compound  experiment  method  theoretical minimum direct band gap [eV]
vacancy-ordered layered perovskite Cs3Bi2Br9  optical gap 2.84 eV (at the exciton peak, at room temperature, by spectroscopic ellipsometry, on a single crystal)  HSE06  3.15